{"formula": "ReSTe", "sg": "F-43m, cubic", "xc": "optB88-vdW", "mean atomic volume [Å^3/atom]": 22.2, "experiment": "volume = 21.11 Å³/atom (296 K, diffraction)"}
{"formula": "SnSSe", "sg": "C2/m", "case": "-1% uniaxial strain along [010]", "xc": "PET-OMAD-S+D3(BJ) (machine-learned potential)", "mean atomic volume [Å^3/atom]": 22.4}
{"formula": "ZrNb2", "sg": "Fd-3m", "xc": "PET-OMat-S (machine-learned potential)", "mean atomic volume [Å^3/atom]": 20.4}
{"formula": "InGa3Se4", "sg": "P3m1, trigonal", "case": "at the lattice parameters of InGa3S4", "xc": "DFT-HSE06", "remark": "doubtful: the step to a band edge, which was taken from another method's bands, may not hold here", "theoretical band gap [eV]": 1.45}
{"formula": "Mn3SnC", "sg": "Pm-3m, cubic", "xc": "DFT-r2SCAN", "magnetic moment [μB per atom]": 2.16, "experiment": "saturation moment per atom = 0.234 μB (cubic antiperovskite, powder, 5 K, SQUID magnetization)"}
{"formula": "ScNbPS2", "sg": "R3m", "case": "-1.5% biaxial strain in the (0001) plane", "xc": "optB88-vdW", "DOS near E_F (about ±0.2 eV) [states/eV per atom]": 0.450, "energy relative to the unstrained structure [meV/atom]": 4.715, "half-trace of the in-plane stress tensor (compression negative) [GPa]": -2.710}
{"formula": "Ruddlesden–Popper Sr3Co2O5Cl2", "case": "+2% equibiaxial strain in (001), other strain components zero", "xc": "MACE-MPA-0 (machine-learned potential)", "energy relative to the unstrained structure [meV/atom]": 7.035, "half-trace of the in-plane stress tensor (compression negative) [GPa]": 3.179}
{"formula": "TiSn2SiO8", "sg": "P-1, triclinic", "xc": "BLYP", "hole eff. mass (directional harmonic avg.) [m0]": 1.768}
{"formula": "RuNbO4", "sg": "Cmmm", "xc": "PET-OMat-S (machine-learned potential)", "lowest zone-center optical phonon frequency (negative if imaginary) [cm-1]": -87.37}
{"formula": "InGa2N3", "sg": "I-4m2, tetragonal", "xc": "r²SCAN+D3(BJ)", "remark": "doubtful", "average ε_∞": 6.333, "long-wavelength index of refraction (isotropic average)": 2.517, "experiment": "InGa2N3 (alloy, P63mc): electronic permittivity = 5.48 (film, NIR-UV spectroscopic ellipsometry)"}
{"formula": "AgFeNiAl", "sg": "F-43m, cubic", "xc": "DFT (LDA)", "Fermi velocity averaged over the Fermi surface [10⁵ m/s]": 2.935, "maximum local spin moment [Bohr magnetons]": 2.696}
{"formula": "rhombohedral FeF3", "sg": "R-3c", "case": "+1.12% shear strain between [11-20] and [1-100]", "xc": "DFT-PBEsol", "remark": "doubtful", "hole eff. mass (directional harmonic avg.) [m0]": 1.317}
{"formula": "AgAlC2O6", "sg": "R-3, rhombohedral", "xc": "DFT (LDA)", "remark": "doubtful", "hole eff. mass (directional harmonic avg.) [m0]": 3.008}
{"formula": "ReCoGe2", "sg": "P21", "xc": "DFT-PBEsol", "remark": "doubtful", "DOS near E_F (about ±0.2 eV) [states/eV per atom]": 0.430}
{"formula": "calcium hydride bromide", "case": "two-dimensional structure", "xc": "DFT-PBEsol", "E_vac − E_CBM [eV]": 2.69}
{"formula": "hexagonal zinc sulfide", "case": "from an initial WZ structure", "xc": "DFT-PBEsol", "lowest zone-center optical phonon frequency (negative if imaginary) [cm-1]": 69.10, "average ε_∞": 6.021, "long-wavelength index of refraction (isotropic average)": 2.454, "linear birefringence (e-ray index minus o-ray index)": 0.026, "experiment": "ZnS (ZnS type): electronic permittivity = 5.07; ZnS (wurtzite, P63mc): size of the birefringence = 0.02; ZnS (zincblende, F-43m): refractive index = 2.37 (average index)"}